Cd2ZnSeTe2 (I-4m2) (+2.4% shear strain between [001] and [100]) was studied in HSE06 hybrid DFT (remark: without LO-TO splitting), where its highest zone-center phonon frequency equals 186 cm-1.
Ba3 O9 Sc2 Zr1 (P-3m1, no. 164) (+1.5% isotropic strain within the (11-20) plane) was studied in r2SCAN meta-GGA (remark: without LO-TO splitting), where its highest zone-center phonon frequency equals 691 cm-1.
Pb4 S1 Se1 Te2 (Pmm2, no. 25) was studied in DFT (PBEsol) (remark: without LO-TO splitting), where its highest zone-center phonon frequency equals 165 cm-1.
Ga1 P1 W2 (P4mm, no. 99) (constrained to the W2SiP lattice) was studied in PET-OMAD-S (machine-learned potential) (remark: without LO-TO splitting), where its highest zone-center phonon frequency equals 310 cm-1.
As1 Ir2 Sb1 Se2 (P21, no. 4) (-0.75% uniaxial deformation along [001]) was studied in DFT (PBEsol) (remark: without LO-TO splitting), where its highest zone-center phonon frequency equals 262 cm-1.
Within DFT (PBEsol), Bi1 S2 Ti1 (P-6m2, no. 187) (remark: without LO-TO splitting) is found to have a highest zone-center phonon frequency of 411 cm-1.
Within DFT (PBEsol), Ge1 O4 Sn1 (I-4m2, no. 119) (under an applied pressure of 15 GPa) (remark: without LO-TO splitting) is found to have a highest zone-center phonon frequency of 875 cm-1.
ZrGeO4 (C2221) was studied in MACE-MPA-0 (machine-learned potential) (remark: without LO-TO splitting), where its highest zone-center phonon frequency equals 945 cm-1. Experiment gives ZrGeO4 (I41/a) a highest zone-centre phonon of 802 cm⁻¹ (powder, Raman spectroscopy).
Within DFT (PBEsol), ZnHgS2 (P3m1) (on the lattice of ZnHgSe2) (remark: without LO-TO splitting) is found to have a highest zone-center phonon frequency of 271 cm-1.
Within r2SCAN meta-GGA, Cu1 Hg3 (I4/mmm, no. 139) (remark: without LO-TO splitting) is found to have a highest zone-center phonon frequency of 102 cm-1.
Within vdW-DF2, Cl3 Ge1 H4 N1 (R3, no. 146) (under an applied pressure of 1 GPa) (remark: without LO-TO splitting) is found to have a highest zone-center phonon frequency of 3283 cm-1.
Ge1 Hf1 S2 (R-3m, no. 166) was studied in DFT (PBEsol) (remark: without LO-TO splitting), where its highest zone-center phonon frequency equals 355 cm-1.
MoW2N6 (C222) (at 0.5 GPa) was studied in DFT (PBEsol) (remark: without LO-TO splitting), where its highest zone-center phonon frequency equals 1177 cm-1.
Co2 Ge2 Ni1 (R3m, no. 160) (under an applied pressure of 8 GPa) was studied in r2SCAN meta-GGA (remark: without LO-TO splitting), where its highest zone-center phonon frequency equals 295 cm-1.
Within r2SCAN meta-GGA, Cd1 Se4 Zn3 (P3m1, no. 156) (remark: without LO-TO splitting) is found to have a highest zone-center phonon frequency of 235 cm-1.
Cu2 Sr1 (P6/mmm, no. 191) was studied in DFT-LDA (remark: without LO-TO splitting), where its highest zone-center phonon frequency equals 197 cm-1.
Ca6 S6 Se2 Zr1 (Fm-3m, no. 225) was studied in r2SCAN meta-GGA (remark: without LO-TO splitting), where its highest zone-center phonon frequency equals 300 cm-1.
C3 Nb1 V1 W1 (I4mm, no. 107) (uniaxial strain ∥ [100]: +1.5%, transverse dimensions constant) was studied in PET-MAD-S 1.6 (machine-learned potential) (remark: without LO-TO splitting), where its highest zone-center phonon frequency equals 724 cm-1.
Within PET-OMAD-S (machine-learned potential), Mg1 S2 Te1 Zn2 (Imm2, no. 44) (remark: without LO-TO splitting) is found to have a highest zone-center phonon frequency of 344 cm-1.
Within HSE06 hybrid DFT, Au1 Hf1 Mg1 Ru1 (F-43m, no. 216) (remark: without LO-TO splitting) is found to have a highest zone-center phonon frequency of 277 cm-1.
Within Stillinger-Weber (force field), Hg2 Se1 Te3 Zn2 (P3m1, no. 156) (remark: without LO-TO splitting) is found to have a highest zone-center phonon frequency of 272 cm-1.
Cd2 Mg2 Se1 Te3 (P3m1, no. 156) (+4.5% [1-100]/[11-20] shear strain) was studied in DFT (PBEsol) (remark: without LO-TO splitting), where its highest zone-center phonon frequency equals 269 cm-1.
Within DFT (PBEsol), Ge5 S2 Sn1 Te4 (Cm, no. 8) (-1% uniaxial deformation along [100]) (remark: without LO-TO splitting) is found to have a highest zone-center phonon frequency of 202 cm-1.
Within PET-MAD-S 1.6 (machine-learned potential), BaZnO2 (P3121) (-3% uniaxial strain along [1-100], other dimensions held) (remark: without LO-TO splitting) is found to have a highest zone-center phonon frequency of 670 cm-1.